First-principles data

HSE03 run on tetragonal Zn5SSe4 (I-4m2) finished: calculated energy gap = 2.36 eV [experiment: ZnS0.2Se0.8 (P63mc): band gap 2.84 eV (nanostructure, UV-vis absorption edge)]
r²SCAN0 run on cubic KTaF6 (potassium hexafluorotantalate(V)) (Fm-3m) finished: calculated energy gap = 9.90 eV
M06-SX run on tetragonal Ag3InAl2Se6 (I-4) finished: calculated energy gap = 1.98 eV
r²SCAN+SOC run on monoclinic Ba3SrAg4Te6 (Cm) finished: calculated energy gap = 1.52 eV